1. monoclinic LiCrGe$_2$O$_6$ in C2/c: PBE+U formation energy -2.2 eV per atom
2. tetragonal ErCoCuB$_2$ in I$\bar{4}$m2: DFT-PBEsol volume 11 Å³ per atom
3. monoclinic ordered Nb$_{0.25}$Ta$_{0.75}$P in Pm, [100] axis strained uniaxially by -1.2%: DFT (LDA) density of states within about 0.2 eV of the Fermi level 0.375 states/eV per atom
4. trigonal MoVS$_2$Se$_2$ in P3m1, (0001) biaxial strain, ε = +2.4%: PBE+D3(BJ) net magnetic moment 0.1 μB per atom
5. perovskite KMgF3 in Pm-3m, +1.5% uniaxial strain along [110]: PET-OMat-S (machine-learned potential) volume 13 Å³ per atom [measured: unstrained KMgF3 (Pm-3m): volume 12.70 Å³/atom (diffraction)]
6. monoclinic VMo$_3$S$_6$Se$_2$ in Pm, constrained to the TaMo$_3$S$_6$Se$_2$ lattice: optB86b-vdW (remark: doubtful) density of states within about 0.4 eV of the Fermi level 0.258 states/eV per atom
7. NbWCo4 in F-43m: AM05 density of states within about 0.2 eV of the Fermi level 1.718 states/eV per atom
8. trigonal In$_2$GaAlN$_4$ in P3m1, (0001) biaxial strain, ε = -0.5%: DFT-PBEsol mean electron effective mass 0.09 electron masses
9. tetragonal LiBiO$_2$ in I4$_1$/amd: DFT-PBEsol mean electron effective mass 0.15 electron masses
10. RuFeBr$_6$, 2D sheet, isotropic in-plane strain of +0.8%: DFT-PBEsol (remark: doubtful) density of states within about 0.2 eV of the Fermi level 1.216 states/eV per atom, spin polarisation near the Fermi level 23.50 %, largest spin moment on one atom 3.568 μB, energy relative to the unstrained cell 0.277 meV/atom, mean in-plane stress, positive in tension 0.227 N/m
11. trigonal ordered ZnS$_{0.5}$Se$_{0.5}$ in P3m1, (0001) biaxial strain, ε = -0.8%: LAK mean electron effective mass 0.19 electron masses
12. hcp Co: DFT-PBE net magnetic moment 1.6 μB per atom [measured: saturation moment per atom 1.74 μB (0 K)]
13. MgO: DFT-PBE Poisson's ratio (Hill average) 0.188, longitudinal speed of sound in a polycrystal 9.453 km/s, transverse speed of sound in a polycrystal 5.857 km/s, elastic Debye temperature 905.5 K [measured: Poisson's ratio 0.18 (298 K), longitudinal speed of sound 9.661 km/s (periclase, polycrystal, 298 K, ultrasonic interferometry), transverse speed of sound 6.014 km/s (rock salt, 300 K, Hill average of single-crystal constants, ultrasonic pulse), Debye temperature 950 K (calorimetric, from low-temperature heat capacity)]
14. rhombohedral AlNbCSi in R3m: DFT-r2SCAN formation energy -0.2 eV per atom
15. ordered PbS$_{0.5}$Se$_{0.5}$, 2D sheet: DFT-PBE (remark: doubtful) ionization potential 4.4 eV
16. hexagonal NbAl$_5$ in P6$_3$22: DFT-PBE volume 16 Å³ per atom
17. In2B2N3As in Pmm2: r2SCAN+rVV10 volume 13 Å³ per atom
18. cubic Cu$_2$O in Pn$\bar{3}$m, (001) biaxial strain, ε = +1.5%: GW (G0W0@PBE) calculated smallest direct gap 0.977 eV [measured: unstrained Cu2O (cuprite, Pn-3m): band gap 2.17 eV]
19. monoclinic La$_2$LuScO$_6$ in Pm: HSE03 calculated smallest direct gap 4.822 eV
20. cubic Ba$_2$ZrTiO$_6$ in Fm$\bar{3}$m, starting from the Fm-3m structure: DFT-HSE06 calculated band gap 3.9 eV [measured: Ba2ZrTiO6 (alloy, Pm-3m): band gap 3.3 eV (diffuse reflectance)]
21. tetragonal ZrNbCN in P4/mmm: DFT-PBE density of states within about 0.2 eV of the Fermi level 0.361 states/eV per atom, mean Fermi velocity 7.836 10⁵ m/s
22. trirutile-type Li$_2$MoF$_6$: RPBE (remark: doubtful) density of states within about 0.4 eV of the Fermi level 0.395 states/eV per atom, spin polarisation near the Fermi level 100 %
23. monoclinic TiFe$_5$Co$_6$ in P2/m, +2.25% shear deformation between [001] and [010]: DFT (LDA) (remark: doubtful) density of states within about 0.4 eV of the Fermi level 1.071 states/eV per atom, spin polarisation near the Fermi level -49.05 %
24. monoclinic InAuS$_3$ in Cc, ε$_{biax}$ = +1.5% in the (001) plane, all other strains zero: DFT-PBEsol calculated smallest direct gap 1.495 eV
25. monoclinic Na$_4$AgAlSn$_2$ in C2/m: PET-OMAD-S (machine-learned potential) formation energy -0.1 eV per atom
26. ReO3-type TiF$_3$: DFT-PBEsol volume 15 Å³ per atom [measured: TiF3 (R-3c): volume 14.53 Å³/atom (diffraction)]
27. SrTiO3 in Imma, -1.6% biaxial strain in the (001) plane: DFT-PBE volume 12 Å³ per atom [measured: unstrained SrTiO3 (Pm-3m): volume 11.85 Å³/atom (diffraction)]
28. monoclinic Ga2S3 in Cc: MACE-MPA-0+D3(BJ) (machine-learned potential) volume 22 Å³ per atom [measured: volume 21.34 Å³/atom (294 K, diffraction)]
29. AlVSe$_4$, 2D sheet, isotropic in-plane strain of -0.75%: DFT-PBE energy relative to the unstrained cell 1.053 meV/atom, mean in-plane stress, positive in tension -0.573 N/m
30. monoclinic In$_6$Se$_7$ in P2$_1$/m, under uniaxial strain of +2% in the [100] direction, other dimensions fixed: DFT-r2SCAN calculated smallest direct gap 0.343 eV [measured: unstrained In6Se7 (P21/m): smallest direct gap 0.81 eV (20 K, microthermoreflectance)]
31. orthorhombic NbWMoSi$_6$ in Imm2: MS2 density of states within about 0.2 eV of the Fermi level 0.245 states/eV per atom
32. triclinic K$_2$Li$_8$NbSbO$_{10}$ in P1: DFT-r2SCAN mean electron effective mass 1.09 electron masses